Q: What does DFT-PBEsol give for Nb3Al (Fm-3m, no. 225) (remark: without LO-TO splitting)?
A: The highest-frequency Γ mode without LO–TO splitting is 307 cm^-1.

Task: estimate the DFT-PBE result for half-Heusler BiNiSc (-2.4% biaxial strain in the (001) plane) (remark: without LO-TO splitting).
Answer: highest-frequency Γ mode without LO–TO splitting 234 cm^-1

Q: What does DFT-PBE give for AlInN2 (Pmc21, no. 26) (remark: without LO-TO splitting)?
A: The highest-frequency Γ mode without LO–TO splitting is 693 cm^-1.

Q: What does SevenNet-0 (machine-learned potential) give for PtZrPb3O7 (I4mm, no. 107) (remark: without LO-TO splitting)?
A: The highest-frequency Γ mode without LO–TO splitting is 662 cm^-1.

Q: What does MACE-MPA-0 (machine-learned potential) give for PbMnPAs (P3m1) (remark: without LO-TO splitting)?
A: The highest-frequency Γ mode without LO–TO splitting is 304 cm^-1.

Task: estimate the DFT-PBEsol result for TaVC2 (R-3m) (remark: without LO-TO splitting).
Answer: highest-frequency Γ mode without LO–TO splitting 718 cm^-1

Task: estimate the DFT-PBE result for Sn2GeSi (P3m1) (remark: without LO-TO splitting).
Answer: highest-frequency Γ mode without LO–TO splitting 324 cm^-1

Task: estimate the PET-MAD-S 1.6 (machine-learned potential) result for NbTi2Si2Ge (P2/m) (remark: without LO-TO splitting).
Answer: highest-frequency Γ mode without LO–TO splitting 374 cm^-1

Q: What does DFT-PBEsol give for TaNbIr2 (P4/mmm) (+0.8% biaxial strain in the (001) plane) (remark: without LO-TO splitting)?
A: The highest-frequency Γ mode without LO–TO splitting is 226 cm^-1.

Task: estimate the DFT-PBE result for zinc-blende ferrous oxide (remark: not the ground state; without LO-TO splitting).
Answer: highest-frequency Γ mode without LO–TO splitting 330 cm^-1
Experiment gives FeO (rock salt, Fm-3m) a highest zone-centre phonon of 320 cm⁻¹ (inelastic neutron scattering).

Q: What does DFT-PBEsol give for PtHfSi2 (Pmmm, no. 47) (remark: without LO-TO splitting)?
A: The highest-frequency Γ mode without LO–TO splitting is 336 cm^-1.

Task: estimate the DFT-PBE result for CaF2-type nickel disilicide (-2% biaxial strain in the (111) plane) (remark: without LO-TO splitting).
Answer: highest-frequency Γ mode without LO–TO splitting 336 cm^-1

Task: estimate the EAM (force field) result for NiAlCo2 (Pmmm, no. 47) (remark: without LO-TO splitting).
Answer: highest-frequency Γ mode without LO–TO splitting 314 cm^-1

Task: estimate the MACE-MPA-0 (machine-learned potential) result for TiZr2Nb2N5 (R-3m, no. 166) (remark: without LO-TO splitting).
Answer: highest-frequency Γ mode without LO–TO splitting 485 cm^-1

Q: What does DFT-PBEsol give for tetragonal lanthanum dicarbide (I4/mmm, no. 139) (remark: without LO-TO splitting)?
A: The highest-frequency Γ mode without LO–TO splitting is 1657 cm^-1.

Task: estimate the rVV10 result for BiTeF (P63mc, no. 186) (remark: without LO-TO splitting).
Answer: highest-frequency Γ mode without LO–TO splitting 202 cm^-1

Q: What does DFT-PBEsol give for GaAl3As3Sb (Pmm2) (remark: without LO-TO splitting)?
A: The highest-frequency Γ mode without LO–TO splitting is 369 cm^-1.

Q: What does SevenNet-l3i5 (machine-learned potential) give for Fe4Co3Ni (Pmm2) (remark: without LO-TO splitting)?
A: The highest-frequency Γ mode without LO–TO splitting is 313 cm^-1.

Task: estimate the CHGNet 0.3.0+D3(BJ) (machine-learned potential) result for ZnCdSSe (P3m1, no. 156) (remark: without LO-TO splitting).
Answer: highest-frequency Γ mode without LO–TO splitting 262 cm^-1

Q: What does DFT-r2SCAN give for HgCd2S2Se (P3m1, no. 156) (+0.8% biaxial strain in the (0001) plane) (remark: without LO-TO splitting)?
A: The highest-frequency Γ mode without LO–TO splitting is 279 cm^-1.

Task: estimate the PET-OMat-S (machine-learned potential) result for ZrMoH (Amm2) (remark: without LO-TO splitting).
Answer: highest-frequency Γ mode without LO–TO splitting 1515 cm^-1

Q: What does PET-OMat-S (machine-learned potential) give for ZnGeTe2 (P4/mmm, no. 123) (remark: without LO-TO splitting)?
A: The highest-frequency Γ mode without LO–TO splitting is 90 cm^-1.

Task: estimate the PET-MAD-S 1.6 (machine-learned potential) result for anatase titania (I41/amd, no. 141) (+2% biaxial strain in the (001) plane) (remark: without LO-TO splitting).
Answer: highest-frequency Γ mode without LO–TO splitting 555 cm^-1
In experiments on unstrained TiO2 (anatase, I41/amd), the highest zone-centre phonon is 639 cm⁻¹ (powder, Raman).

Task: estimate the SevenNet-l3i5 (machine-learned potential) result for Sc2LuAlO6 (R3) (remark: without LO-TO splitting).
Answer: highest-frequency Γ mode without LO–TO splitting 646 cm^-1